DFT results

Ni4Cu2Ag2InSn3 (Imm2) by SG4 -> N(E) within ~0.4 eV of E_F 0.499 states/eV per atom
ZrTiTe2Se2 (P2/m) by DFT (LDA) (remark: doubtful: it includes the strain energy of another functional's geometry) -> E_f -0.99 eV atom⁻¹
niobium diboride (P-3m1), Bi_Nb, 1-in-18 replacement by r2SCAN+SOC -> N(E) within ~0.4 eV of E_F 0.333 states/eV per atom
HoBi2O4Cl (P4/mmm), Ca_Ho, 1-in-4 replacement by DFT (PBEsol) -> a 3.836 Å, c lattice constant 8.838 Å, ⟨d_NN⟩ (dopant site, 8-fold coordination) 2.418 Å, change in average atomic volume -0.254 %
Ga3NPSb (Cm) by MACE-MPA-0 (machine-learned potential) -> G_H 29.74 GPa, Hill Young's modulus E_H 76.42 GPa, polycrystalline Poisson's ratio ν (Hill average) 0.285, Vickers hardness predicted by an empirical model 4.491 GPa, longitudinal wave velocity of the polycrystalline aggregate 4.322 km s⁻¹, transverse elastic wave velocity in the polycrystal 2.371 km s⁻¹
Ca2Au3Ga4Al (C222), In_Ga (site 2 of 3), 1-in-12 replacement by hybrid DFT (HSE06) -> N(E) within ~0.4 eV of E_F 0.347 states/eV per atom
HfZrS2Se2 (P2_1/m), V_Hf×, 24-atom supercell, referenced to the pure elements by DFT (LDA) (remark: doubtful: it includes the strain energy of another functional's geometry) -> ΔE_f 6.15 eV
YNi3AlTl (Imma) by PET-OMat-S (machine-learned potential) -> bulk modulus B 113 GPa
β-cobalt (111) surface, 10.0 Å thick film by DFT (PBEsol) -> average nearest-neighbour interatomic distance 2.412 Å, height difference between the highest and lowest nuclei in the film 7.919 Å, minimum interatomic distance 2.402 Å
Ba3LaAg4 (P4/mmm) by HSEsol -> N(E) within ~0.4 eV of E_F 0.743 states/eV per atom
IrCuAl2 (Cmme), V_Al× (14-fold site), periodic cell with 32 atoms by HSEsol+SOC -> N(E) within ~0.4 eV of E_F 0.178 states/eV per atom
GaAl4P2As3 (I-4m2), (100) surface, 5.9 Å film by r2SCAN+rVV10 -> electron affinity 5.05 eV
Y8C4Bi (C2/m) by DFT (r2SCAN) -> E_f -0.51 eV atom⁻¹
YbCuAs2 (P4/nmm) by hybrid DFT (HSE06) -> N(E) within ~0.4 eV of E_F 0.491 states/eV per atom
Fe4Co3PtNi2 (010) surface (Amm2), 3.6 Å thick film by hybrid DFT (HSE06) -> computed band gap 0.00 eV
niobium diarsenide (C2/m) by DFT (r2SCAN) -> a 9.372 Å, b 3.420 Å, c lattice constant 7.846 Å [expt.: a = 9.354, b = 3.381, c = 7.799 Å (on the paper's own axes)]
CrPS3Te, Zn_Cr in a sheet, 1-in-6 replacement by DFT (PBEsol) -> a 7.640 Å, b 11.63 Å, out-of-plane distance between the outermost atoms 3.712 Å, ⟨d_NN⟩ (dopant site, 8-fold coordination) 2.888 Å, per-atom area change ΔA/A_0 1.612 %
ferric titanate (C2/c), Ni_Fe, 1-in-8 replacement by hybrid DFT (HSE06) -> substitution energy 2.46 eV
KCrOsO6 (11-20) surface (P312), 10.2 Å thick film by HSEsol (remark: not the ground state) -> computed band gap 0.52 eV
SiBiTe3 (R-3), 2D form, 1-layer-thick film by r2SCAN+D3(BJ) -> electron affinity 3.76 eV
CoCu4Al2 (I4mm) by DFT (r2SCAN) -> N(E) within ~0.4 eV of E_F 0.410 states/eV per atom, near-E_F spin polarization -28.19 %, maximum local spin moment 1.966 μB
TaW4Mo (P2_1/m) by DFT (r2SCAN) -> minimum interatomic distance 2.710 Å
CsCl2 (P-1), V_Cs×, periodic cell with 30 atoms by hybrid DFT (HSE06) -> computed width of the largest electronic gap close to E_F 2.098 eV, net spin magnetic moment per cell 1 μB, maximum local spin moment 0.328 μB
ordered chalcopyrite zinc tin phosphide, Rh_Zn, 1-in-10 replacement by DFT (PBEsol) (remark: doubtful) -> computed width of the largest electronic gap close to E_F 0.233 eV [expt.: undoped ZnSnP2 (I-42d): band gap 1.45 eV (298 K)]